DFT results

According to PET-OMat-S+D3(BJ) (machine-learned potential), orthorhombic CaCl2 [Pnnm] has a ΔE_f of -2.70 eV atom⁻¹. In the lab, it shows a formation enthalpy of -795.8 kJ/mol.

At the PET-MAD-S 1.6+D3(BJ) (machine-learned potential) level, trigonal Cd₄Mg₂S₅Te [P3m1] shows a ΔE_f of -1.03 eV atom⁻¹.

According to LDA, tetragonal CeCo₂Ga₂ [I4/mmm] (remark: doubtful: it includes the strain energy of another functional's geometry) has a ΔE_f of -0.38 eV atom⁻¹.

According to PET-MAD-S 1.6 (machine-learned potential), rhombohedral ordered Mg₀.₅Cd₀.₅S [R3m] has a ΔE_f of -1.25 eV atom⁻¹.

At the WC level, L12 Ni3Pd [Pm-3m] shows a ΔE_f of 0.04 eV atom⁻¹.

According to LDA, tetragonal IMgScTe₂ [I-4m2] (remark: doubtful: it includes the strain energy of another functional's geometry) has a ΔE_f of -0.92 eV atom⁻¹.

According to PBE, trigonal AlGaInSb₃ [P3m1] has a ΔE_f of -0.12 eV atom⁻¹.

According to r²SCAN, ZrHf2SiO8 [Pm] has a ΔE_f of -3.49 eV atom⁻¹.

At the PBEsol level, tetragonal O₉Pb₃Ti₂Zr [P4/mmm] shows a ΔE_f of -2.43 eV atom⁻¹.

At the MS2 level, monoclinic ordered HgTe₀.₂₅Se₀.₂₅S₀.₅ [Cm] shows a ΔE_f of -0.16 eV atom⁻¹.

According to PET-OMat-S (machine-learned potential), orthorhombic Ag₃Sn₂Zn₃ [Pmm2] has a ΔE_f of 0.04 eV atom⁻¹.

According to PBE+D3(BJ), monoclinic MoSe₄Sn [P2₁/m] has a ΔE_f of -0.35 eV atom⁻¹.

According to PBE, trigonal Al₃BGa₂N₆ [P3m1] has a ΔE_f of -0.87 eV atom⁻¹.

According to SevenNet-0 (machine-learned potential), L12 Al₃Ta has a ΔE_f of -0.36 eV atom⁻¹. When Al3Ta (I4/mmm) is measured, the formation enthalpy is -95.3 kJ/mol, or -0.247 eV/atom (298 K, Knudsen effusion mass spectrometry).

At the MACE-MPA-0 (machine-learned potential) level, tetragonal ordered NaMnAs₀.₅P₀.₅ [P4mm] (remark: not the ground state) shows a ΔE_f of -0.40 eV atom⁻¹.

At the PET-OMat-S (machine-learned potential) level, Pd3CuSn4 [P-3m1] shows a ΔE_f of -0.39 eV atom⁻¹.

According to PBE, tetragonal C₂Cd₂Co₃Ni₃ [P4mm] has a ΔE_f of 0.06 eV atom⁻¹.

At the PBE level, monoclinic Al₂Ga₂NSb₃ [Pm] shows a ΔE_f of -0.06 eV atom⁻¹.

According to SevenNet-0 (machine-learned potential), quartz-type BO₄P [P3₁21] has a ΔE_f of -2.31 eV atom⁻¹.

According to r²SCAN, orthorhombic NbO₈V₃ [Cmmm] (remark: doubtful: it includes the strain energy of another functional's geometry) has a ΔE_f of -2.69 eV atom⁻¹.

According to PBE, HgPbS2 [P-6m2] (remark: doubtful: it includes the strain energy of another functional's geometry) has a ΔE_f of -0.16 eV atom⁻¹.

According to revPBE+D3(BJ), NaCl-type HgO has a ΔE_f of -0.16 eV atom⁻¹. In the lab, HgO (red, orthorhombic, Pnma) shows a formation enthalpy of -91 kJ/mol.

According to PBE, tetragonal O₃SrTi [P4mm] (remark: doubtful: it includes the strain energy of another functional's geometry) has a ΔE_f of -3.13 eV atom⁻¹. In the lab, O3SrTi (perovskite, Pm-3m) shows a formation enthalpy of -1653 kJ/mol (galvanic cell measurements).

According to PBEsol, frohbergite (FeTe₂) has a ΔE_f of -0.28 eV atom⁻¹. Experiment gives FeTe2 (Pnnm) a formation enthalpy of -17.3 kcal/mol (ε, 298 K).